Computed values

Calculations on AsTe (Fm-3m) (+2.4% uniaxial strain along [111]) with WC (remark: doubtful) yield a near-Fermi-level density of states (DOS, window half-width ≈ 0.2 eV) of 0.583 states/eV per atom and a Fermi velocity averaged over the Fermi surface of 14.18 10⁵ m/s.
Calculations on tetragonal LaCuAl3 (I4mm) with r2SCAN yield a near-Fermi-level density of states (DOS, window half-width ≈ 0.2 eV) of 0.268 states/eV per atom.
With TPSS, we obtain for hexagonal InMnO3 (P63/mmc) (remark: not the ground state) a near-Fermi-level density of states (DOS, window half-width ≈ 0.2 eV) of 0.166 states/eV per atom, a spin polarisation in the vicinity of the Fermi level of 19.70 % and a largest local magnetic moment (spin contribution) of 3.537 μ_B. In experiments on InMnO3 (hexagonal manganite, P63cm), the ordered moment is 3.25 μB (for Mn, 1.5 K, neutron powder diffraction).
With PBEsol, we obtain for LaCu2 (P6/mmm) (at 1 GPa) a near-Fermi-level density of states (DOS, window half-width ≈ 0.2 eV) of 0.580 states/eV per atom and a Fermi velocity averaged over the Fermi surface of 5.470 10⁵ m/s.
With r2SCAN+D4, we obtain for hcp Au (-0.5% isotropic strain within the (11-20) plane) (remark: doubtful) a near-Fermi-level density of states (DOS, window half-width ≈ 0.2 eV) of 0.293 states/eV per atom.
Calculations on calcite-type VBO3 (R-3c) (+2.4% biaxial strain in the (0001) plane, other dimensions held) with PBE yield a near-Fermi-level density of states (DOS, window half-width ≈ 0.2 eV) of 0.431 states/eV per atom, a spin polarisation in the vicinity of the Fermi level of 100 % and a largest local magnetic moment (spin contribution) of 1.923 μ_B.
With LDA, we obtain for hexagonal PbBi (P-6m2) a near-Fermi-level density of states (DOS, window half-width ≈ 0.2 eV) of 0.533 states/eV per atom and a Fermi velocity averaged over the Fermi surface of 11.88 10⁵ m/s.
With PBE, we obtain for tetragonal LiAlZr2O6 (P4/mmm) (remark: doubtful) a near-Fermi-level density of states (DOS, window half-width ≈ 0.2 eV) of 0.111 states/eV per atom.
With PBE+U+D3, we obtain for tetragonal CuBiO2 (P4mm) a near-Fermi-level density of states (DOS, window half-width ≈ 0.2 eV) of 0.167 states/eV per atom and a Fermi velocity averaged over the Fermi surface of 5.332 10⁵ m/s.
With r2SCAN, we obtain for trigonal Nb2SSe3 (P3m1) a near-Fermi-level density of states (DOS, window half-width ≈ 0.2 eV) of 0.875 states/eV per atom.
With LDA+SOC, we obtain for trigonal WTaSe3Te (P3m1) a near-Fermi-level density of states (DOS, window half-width ≈ 0.2 eV) of 0.562 states/eV per atom.
With r2SCAN, we obtain for monoclinic Nb3ZrN4 (C2/m) a near-Fermi-level density of states (DOS, window half-width ≈ 0.2 eV) of 0.304 states/eV per atom.
With PW91, we obtain for cubic SrTl (Pm-3m) a near-Fermi-level density of states (DOS, window half-width ≈ 0.2 eV) of 0.604 states/eV per atom and a Fermi velocity averaged over the Fermi surface of 7.579 10⁵ m/s.
With PBEsol, we obtain for rhombohedral Hf4ZrC5 (R-3m) (+2% biaxial strain in (0001), no Poisson relaxation) a near-Fermi-level density of states (DOS, window half-width ≈ 0.2 eV) of 0.148 states/eV per atom.
With AM05, we obtain for orthorhombic LaMnSi2 (Cmcm) a near-Fermi-level density of states (DOS, window half-width ≈ 0.2 eV) of 0.475 states/eV per atom, a spin polarisation in the vicinity of the Fermi level of -23.51 % and a largest local magnetic moment (spin contribution) of 1.879 μ_B. Experiment gives LaMnSi2 (Cmcm) an ordered moment of 2.07 μB (for Mn, give or take 0.19, at 2 K, by neutron diffraction, on a powder).
Calculations on rhombohedral Zn2Ga2C3 (R3m) with optB88-vdW yield a near-Fermi-level density of states (DOS, window half-width ≈ 0.2 eV) of 0.501 states/eV per atom.
Calculations on monoclinic TiTaMo4 (P2/m) with revPBE yield a near-Fermi-level density of states (DOS, window half-width ≈ 0.2 eV) of 0.796 states/eV per atom.
Calculations on SnSi2 (P-3m1) with LAK yield a near-Fermi-level density of states (DOS, window half-width ≈ 0.2 eV) of 0.196 states/eV per atom.
Calculations on tetragonal NbPtSiP (P4/nmm) with PBEsol yield a near-Fermi-level density of states (DOS, window half-width ≈ 0.2 eV) of 0.391 states/eV per atom.
With PBEsol, we obtain for monoclinic NiSbSe4 (P2/m) a near-Fermi-level density of states (DOS, window half-width ≈ 0.2 eV) of 0.481 states/eV per atom.
Calculations on cubic Fe (Fm-3m) with PBEsol yield a near-Fermi-level density of states (DOS, window half-width ≈ 0.2 eV) of 1.640 states/eV per atom, a Fermi velocity averaged over the Fermi surface of 3.729 10⁵ m/s, a spin polarisation in the vicinity of the Fermi level of -8.89 %, a Voigt–Reuss–Hill shear modulus of 191.8 GPa, a Young's modulus (Voigt–Reuss–Hill average) of 467.9 GPa and a second-order elastic constant C11 of 438.6 GPa. When Fe (bcc, Im-3m) is measured, the Young's modulus is 211.4 GPa. When Fe (α, Im-3m) is measured, the shear modulus is 82 GPa (293 K).
Calculations on cubic Te (Pm-3m) ([110], [001] shear strain component = +3%) with PBEsol (remark: doubtful: the differences between the cells may be largely numerical noise or rounding) yield a near-Fermi-level density of states (DOS, window half-width ≈ 0.2 eV) of 0.577 states/eV per atom.
Calculations on tetragonal Ir2NiSi6 (I4/mmm) with PBE yield a near-Fermi-level density of states (DOS, window half-width ≈ 0.2 eV) of 0.279 states/eV per atom.
Calculations on hexagonal BeSiN2 (P-6m2) with LDA yield a near-Fermi-level density of states (DOS, window half-width ≈ 0.2 eV) of 0.116 states/eV per atom.